DFT results

We ran SCAN+rVV10 on C54 TiSi2 (Fddd) (-1.2% uniaxial strain along [001]) and found that its V/N is 14 A^3/atom. Measurements on unstrained TiSi2 (Fddd) find a volume of 14.14 Å³/atom (diffraction).
We ran hybrid DFT (HSE06) on CdZn3S3Te (P3m1) (-1.5% uniaxial strain along [1-100]) and found that its V/N is 23 A^3/atom.